Within r²SCAN, Ac1 K1 Pb1 Se4 Sn1 [I-4m2, No. 119] is found to have a mean electron mass of 0.15 electron masses.
Within SOGGA11, As4 Hf1 Rh4 Ti3 [P-43m, No. 215] (remark: doubtful) is found to have a mean electronic relative permittivity of 17.94 and a long-wavelength refractive index (mean over directions) of 4.236.
Al1 Ga1 Pd1 Ru1 [F-43m, No. 216] was studied in MACE-MPA-0 (machine-learned potential), where its volume equals 14 Å³ per atom.
Mg3 S4 Sn1 [P4/mmm, No. 123] was studied in PBEsol, where its volume equals 19 Å³ per atom.
Hf1 O6 Pb2 Ti1 [Imm2, No. 44] (external pressure of 8 GPa) was studied in r²SCAN, where its lowest optical phonon at the zone centre (negative if imaginary) equals 39.86 cm⁻¹.
Within PET-OMat-S (machine-learned potential), Sr2IrNi2 [Immm] is found to have a bulk modulus of 60 GPa.
Within PBEsol, Ga4 Mn1 Re3 Si4 [I4mm, No. 107] is found to have a bulk modulus of 207 GPa.
Cu2 S3 Si1 [Cmc21, No. 36] (-1% (001) biaxial strain) was studied in SevenNet-l3i5 (machine-learned potential) (remark: without LO-TO splitting), where its top optical phonon equals 529 cm⁻¹.
Sr4Po3S [Pm-3m] was studied in PET-MAD-S 1.6 (machine-learned potential), where its energy of formation equals -1.9 eV per atom.
Within PBEsol, Ag2 Li1 Lu1 P2 [P-3m1, No. 164] is found to have an energy of formation of -0.6 eV per atom.
Within PBEsol, Hf4 Ni1 Zn1 [Cmmm, No. 65] is found to have a density of states within about 0.2 eV of the Fermi level of 0.553 states/eV per atom, a shear modulus (Hill average) of 54.97 GPa, a Young's modulus (Hill average) of 144.7 GPa, a Poisson's ratio (Hill average) of 0.316, a longitudinal speed of sound in a polycrystal of 3.999 km/s and a transverse speed of sound in a polycrystal of 2.075 km/s.
Within r²SCAN, Cs1 Sc1 Se1 Te1 [R3m, No. 160] (using the CsYSeTe cell parameters) is found to have a theoretical band gap of 1.6 eV.
Ag2 Au1 Y3 [P-3m1, No. 164] was studied in PBEsol, where its resistivity times mean free path, ρλ (in the basal plane) equals 13.20 10⁻¹⁶ Ω m², its resistivity times mean free path, ρλ (along c) equals 13.81 10⁻¹⁶ Ω m², its Poisson's ratio (Hill average) equals 0.328, its longitudinal speed of sound in a polycrystal equals 3.908 km/s, its transverse speed of sound in a polycrystal equals 1.980 km/s and its elastic Debye temperature equals 233.2 K.
Be2 Br3 Cl3 Cs2 [P1, No. 1] was studied in AM05 (remark: doubtful), where its hole mass (harmonic mean over directions) equals 4.515 m_e.
Bi1 Cd1 Cs1 [P4/nmm, No. 129] (+5.4% [100]/[001] shear strain) was studied in PBEsol, where its density of states within about 0.2 eV of the Fermi level equals 0.125 states/eV per atom, its energy relative to the unstrained cell equals 1.648 meV/atom and its shear stress equals 0.281 GPa.
Pt1 Si3 Sr1 [I4mm, No. 107] was studied in r²SCAN, where its density equals 6.588 g/cm³, its mean distance to the nearest neighbour equals 2.594 Å, its lattice constant a equals 4.326 Å, its lattice constant c equals 9.885 Å and its mean distance from the Pt site to its 5 nearest neighbours equals 2.435 Å. Measurements on Pt1 Si3 Sr1 (I4mm) find a = 4.313 Å (X-ray powder diffraction).
In4NAs3 [P3m1] (at 6 GPa) was studied in MACE-MPA-0 (machine-learned potential), where its lowest optical phonon at the zone centre (negative if imaginary) equals 26.74 cm⁻¹.
Li1 Rh2 Zr1 [P4/mmm, No. 123] (+2.4% [110]/[001] shear strain) was studied in HSE06, where its theoretical band gap equals 0.0 eV.
Cd4 Sc1 Zr3 [I4mm, No. 107] (using the Zr3ScAu4 cell parameters) was studied in r²SCAN+SOC, where its theoretical band gap equals 0.0 eV.
Heusler YAu2In was studied in HISS, where its lowest optical phonon at the zone centre (negative if imaginary) equals 66.26 cm⁻¹.
Within PBEsol, Al2 C2 Ca1 [P-3m1, No. 164] is found to have a mean electron mass of 0.38 electron masses.
Within PBEsol+SOC, ordered Ge0.25Si0.75 [Pmn21, No. 31] is found to have a theoretical band gap of 0.4 eV.
Ag1 La1 Na1 Y1 [P4mm, No. 99] was studied in r²SCAN, where its energy of formation equals 0.0 eV per atom.
Hf2S3Te [P3m1] was studied in HSE06+D3(BJ) (remark: without LO-TO splitting), where its top optical phonon equals 334 cm⁻¹.
Ba2GaSbO6 [Fm-3m] was studied in r²SCAN, where its Poisson's ratio (Hill average) equals 0.258, its longitudinal speed of sound in a polycrystal equals 6.315 km/s, its transverse speed of sound in a polycrystal equals 3.606 km/s and its elastic Debye temperature equals 506.0 K.
Ti2MnTl [P4/mmm] was studied in WC, where its density of states within about 0.4 eV of the Fermi level equals 0.681 states/eV per atom.
Cd1 S4 Se2 Zn5 [P3m1, No. 156] (external pressure of 0.5 GPa) was studied in r²SCAN, where its lattice constant a equals 3.914 Å, its lattice constant c equals 19.32 Å, its density equals 4.699 g/cm³, its mean distance to the nearest neighbour equals 2.357 Å, its shortest distance from Se to its first shell of neighbours equals 2.424 Å and its longest distance from Se to its first shell of neighbours equals 2.627 Å.
Ca2 La1 P2 [R-3m, No. 166] was studied in rVV10, where its lowest optical phonon at the zone centre (negative if imaginary) equals 94.91 cm⁻¹.
Within MACE-MPA-0 (machine-learned potential), tau-manganese aluminum [P4/mmm, No. 123] (remark: doubtful: it relaxed to a cell whose proportions differ from the given one's by over 8%) is found to have a volume of 13 Å³ per atom.
Ge1 Pt1 Si2 Sr1 [Fmm2, No. 42] was studied in TPSS, where its volume equals 19 Å³ per atom.
Within SevenNet-0 (machine-learned potential), Be2 Cd1 Te4 Zn1 [P3m1, No. 156] is found to have an elastic constant C44 of 11.66 GPa, a Poisson's ratio (Hill average) of 0.359, a longitudinal speed of sound in a polycrystal of 3.448 km/s, a transverse speed of sound in a polycrystal of 1.616 km/s and an elastic Debye temperature of 179.4 K.
Within PBEsol, TaCu [Cmcm] is found to have an energy of formation of 0.1 eV per atom.